kalininite (ZnCr2S4) by LDA => isotropic modulus of rigidity 38.0 GPa, aggregate Young's modulus 102 GPa, isotropic Poisson's ratio 0.335, second-order elastic constant C11 153 GPa, second-order elastic constant C12 78.0 GPa, second-order elastic constant C13 78.0 GPa
V2GeC (space group P63/mmc) by rev-vdW-DF2 => isotropic modulus of rigidity 104 GPa, aggregate Young's modulus 264 GPa, isotropic Poisson's ratio 0.265, second-order elastic constant C11 295 GPa, second-order elastic constant C12 126 GPa, second-order elastic constant C13 139 GPa
orthorhombic Cl1 Fe1 O1 (space group Pmmn, orthorhombic) by vdW-DF2 => isotropic modulus of rigidity 21.1 GPa, aggregate Young's modulus 53.6 GPa, isotropic Poisson's ratio 0.269, second-order elastic constant C11 109 GPa, second-order elastic constant C12 55.3 GPa, second-order elastic constant C13 14.9 GPa
post-perovskite CaIrO3 by BLYP => isotropic modulus of rigidity 66.3 GPa, aggregate Young's modulus 173 GPa, isotropic Poisson's ratio 0.304, second-order elastic constant C11 345 GPa, second-order elastic constant C12 79.2 GPa, second-order elastic constant C13 57.3 GPa
NaBrO3 (space group P213) by HSE06+D3 => isotropic modulus of rigidity 20.2 GPa, aggregate Young's modulus 50.7 GPa, isotropic Poisson's ratio 0.253, second-order elastic constant C11 65.7 GPa, second-order elastic constant C12 18.4 GPa, second-order elastic constant C13 18.4 GPa [experiment: shear modulus = 16.68 GPa (cubic, single crystal, 298 K, Hill average of single-crystal constants, adiabatic, ultrasonic pulse), Poisson's ratio = 0.265 (cubic, single crystal, 298 K, Hill average of single-crystal constants, adiabatic, ultrasonic pulse), C11 = 54.5 GPa (cubic, single crystal, 298 K), C12 = 19.1 GPa (cubic, single crystal, 298 K)]
ureyite (NaCrSi2O6) by r2SCAN => isotropic modulus of rigidity 80.5 GPa, isotropic Poisson's ratio 0.248, second-order elastic constant C11 233 GPa, second-order elastic constant C12 92.9 GPa, second-order elastic constant C13 60.5 GPa, second-order elastic constant C33 304 GPa
gamma-Ni2SiO4 by BLYP => isotropic modulus of rigidity 85.1 GPa, aggregate Young's modulus 221 GPa, isotropic Poisson's ratio 0.299, second-order elastic constant C11 294 GPa, second-order elastic constant C12 127 GPa, second-order elastic constant C13 127 GPa [experiment: shear modulus = 106 GPa (spinel, single crystal, 298 K), C11 = 366 GPa (spinel, single crystal, 298 K), C12 = 155 GPa (spinel, single crystal, 298 K); Ni2SiO4 (olivine, Pnma): Poisson's ratio = 0.29 (single crystal, 298 K, Hill average of single-crystal constants, Brillouin scattering)]
Cr3C2 (space group Pnma) by r2SCAN+rVV10 => isotropic modulus of rigidity 170 GPa, aggregate Young's modulus 414 GPa, isotropic Poisson's ratio 0.216, second-order elastic constant C11 358 GPa, second-order elastic constant C12 149 GPa, second-order elastic constant C13 154 GPa [experiment: shear modulus = 182 GPa (polycrystal, ultrasonic interferometry), Young's modulus = 370 GPa (orthorhombic), Poisson's ratio = 0.28]
NiO (space group Fm-3m) by r2SCANh => isotropic modulus of rigidity 110 GPa, aggregate Young's modulus 283 GPa, isotropic Poisson's ratio 0.287, second-order elastic constant C11 412 GPa, second-order elastic constant C12 126 GPa, second-order elastic constant C13 126 GPa [experiment: shear modulus = 84 GPa (298 K, fully dense), Young's modulus = 231.9 GPa (single crystal, 298 K), Poisson's ratio = 0.28 (single crystal, 298 K), C11 = 271 GPa (298 K, ultrasonic), C12 = 125 GPa (NaCl-type, 296 K)]
cubic Li (space group Im-3m, cubic) by r2SCAN+D3 => isotropic modulus of rigidity 4.60 GPa, aggregate Young's modulus 12.4 GPa, isotropic Poisson's ratio 0.351, second-order elastic constant C11 15.0 GPa, second-order elastic constant C12 13.3 GPa, second-order elastic constant C13 13.3 GPa [experiment: shear modulus = 2.83 GPa (acoustic pulse-echo), Young's modulus = 10.7 GPa (298 K, Hill average of elastic constants measured by nanoindentation), Poisson's ratio = 0.359 (bcc), C11 = 13.5 GPa (bcc, 298 K), C12 = 11.4 GPa (300 K)]
A15 Mo3Si (space group Pm-3n, cubic) by vdW-DF2 => isotropic modulus of rigidity 106 GPa, aggregate Young's modulus 273 GPa, isotropic Poisson's ratio 0.285, second-order elastic constant C11 393 GPa, second-order elastic constant C12 121 GPa, second-order elastic constant C13 121 GPa [experiment: Young's modulus = 295 GPa (A15), C11 = 505 GPa (single crystal, nanoindentation)]
rutile MgF2 (space group P42/mnm) by AM05 => isotropic modulus of rigidity 50.3 GPa, aggregate Young's modulus 128 GPa, isotropic Poisson's ratio 0.271, second-order elastic constant C11 128 GPa, second-order elastic constant C12 80.7 GPa, second-order elastic constant C13 58.5 GPa [experiment: shear modulus = 54.7 GPa (298 K, ultrasonic pulse superposition), Young's modulus = 139 GPa, Poisson's ratio = 0.269, C11 = 140.8 GPa (single crystal, 300 K), C12 = 88 GPa (single crystal), C13 = 61.5 GPa (tetragonal, single crystal, 298 K)]
hübnerite (MnWO4) by PBEsol => isotropic modulus of rigidity 60.1 GPa, aggregate Young's modulus 157 GPa, isotropic Poisson's ratio 0.306, second-order elastic constant C11 193 GPa, second-order elastic constant C12 89.8 GPa, second-order elastic constant C13 104 GPa
monoclinic Cu6 Sn5 (space group C2/c, monoclinic) by r2SCAN+D4 => isotropic modulus of rigidity 44.6 GPa, aggregate Young's modulus 116 GPa, isotropic Poisson's ratio 0.303, second-order elastic constant C11 168 GPa, second-order elastic constant C12 66.7 GPa, second-order elastic constant C13 62.8 GPa [experiment: shear modulus = 32.68 GPa (293 K, from Young's modulus and Poisson's ratio measured in compression), Young's modulus = 94.4 GPa (ultrasonic pulse-echo), Poisson's ratio = 0.31 (ultrasonic pulse-echo)]
orthorhombic Na1 O3 Os1 (space group Pnma, orthorhombic) by vdW-DF3-opt2 => isotropic modulus of rigidity 91.8 GPa, aggregate Young's modulus 231 GPa, isotropic Poisson's ratio 0.261, second-order elastic constant C11 285 GPa, second-order elastic constant C12 73.2 GPa, second-order elastic constant C13 148 GPa
cubic Cu (space group Fm-3m, cubic) by revPBE => isotropic modulus of rigidity 48.3 GPa, aggregate Young's modulus 129 GPa, isotropic Poisson's ratio 0.334, second-order elastic constant C11 163 GPa, second-order elastic constant C12 112 GPa, second-order elastic constant C13 112 GPa [experiment: shear modulus = 48.3 GPa (293 K, isotropic aggregate), Young's modulus = 120 GPa (hard drawn), Poisson's ratio = 0.35 (fcc), C11 = 168.4 GPa (fcc), C12 = 123 GPa (fcc, single crystal, 298 K)]
hexagonal HfB2 by optB86b-vdW => isotropic modulus of rigidity 243 GPa, aggregate Young's modulus 555 GPa, isotropic Poisson's ratio 0.141, second-order elastic constant C11 600 GPa, second-order elastic constant C12 70.1 GPa, second-order elastic constant C13 132 GPa [experiment: shear modulus = 223 GPa (ceramic), Young's modulus = 520 GPa (approximate value), Poisson's ratio = 0.12 (polycrystal)]
C49 ZrSi2 by PBE+D3 => isotropic modulus of rigidity 106 GPa, aggregate Young's modulus 252 GPa, isotropic Poisson's ratio 0.193, second-order elastic constant C11 254 GPa, second-order elastic constant C12 83.8 GPa, second-order elastic constant C13 98.6 GPa [experiment: Young's modulus = 234.8 GPa (ceramic, 293 K, hot pressed, grain size 20-30 um), Poisson's ratio = 0.22]
AlB2-type CrB2 by RPBE => isotropic modulus of rigidity 180 GPa, aggregate Young's modulus 430 GPa, isotropic Poisson's ratio 0.194, second-order elastic constant C11 574 GPa, second-order elastic constant C12 120 GPa, second-order elastic constant C13 90.7 GPa [experiment: shear modulus = 175 GPa (single crystal, 300 K, rectangular parallelepiped resonance), Young's modulus = 540 GPa, Poisson's ratio = 0.207 (300 K, Hill average of measured elastic constants), C11 = 583.7 GPa (single crystal, 300 K, rectangular parallelepiped resonance), C12 = 117.3 GPa (single crystal, 300 K, rectangular parallelepiped resonance), C13 = 119.7 GPa (single crystal, 300 K, rectangular parallelepiped resonance)]
MnAl2O4 spinel (space group Fd-3m, cubic) by PBEsol => isotropic modulus of rigidity 75.6 GPa, aggregate Young's modulus 200 GPa, isotropic Poisson's ratio 0.325, second-order elastic constant C11 269 GPa, second-order elastic constant C12 153 GPa, second-order elastic constant C13 153 GPa [experiment: shear modulus = 88.7 GPa (single crystal, Brillouin scattering), C11 = 271.3 GPa (single crystal, Brillouin scattering), C12 = 164.8 GPa (single crystal, Brillouin scattering)]
La2Zr2O7 (space group Fd-3m) by r2SCAN => isotropic modulus of rigidity 89.4 GPa, isotropic Poisson's ratio 0.275, second-order elastic constant C11 281 GPa, second-order elastic constant C12 113 GPa, second-order elastic constant C13 113 GPa, second-order elastic constant C33 281 GPa [experiment: shear modulus = 94.2 GPa (pyrochlore, ceramic, 298 K, fully dense value, ultrasonic pulse-echo), Poisson's ratio = 0.268 (pyrochlore, 298 K, ultrasonic pulse-echo)]
rhombohedral C2 K2 Mg1 O6 (space group R-3m, rhombohedral) by rev-vdW-DF2 => isotropic modulus of rigidity 26.5 GPa, aggregate Young's modulus 69.6 GPa, isotropic Poisson's ratio 0.312, second-order elastic constant C11 172 GPa, second-order elastic constant C12 53.9 GPa, second-order elastic constant C13 29.8 GPa
trippkeite CuAs2O4 by r2SCAN+D4 => isotropic modulus of rigidity 17.6 GPa, aggregate Young's modulus 46.2 GPa, isotropic Poisson's ratio 0.315, second-order elastic constant C11 42.4 GPa, second-order elastic constant C12 35.8 GPa, second-order elastic constant C13 21.8 GPa
α-Sr3(PO4)2 (space group R-3m, rhombohedral) by B3LYP => isotropic modulus of rigidity 36.9 GPa, aggregate Young's modulus 96.7 GPa, isotropic Poisson's ratio 0.309, second-order elastic constant C11 136 GPa, second-order elastic constant C12 64.3 GPa, second-order elastic constant C13 46.9 GPa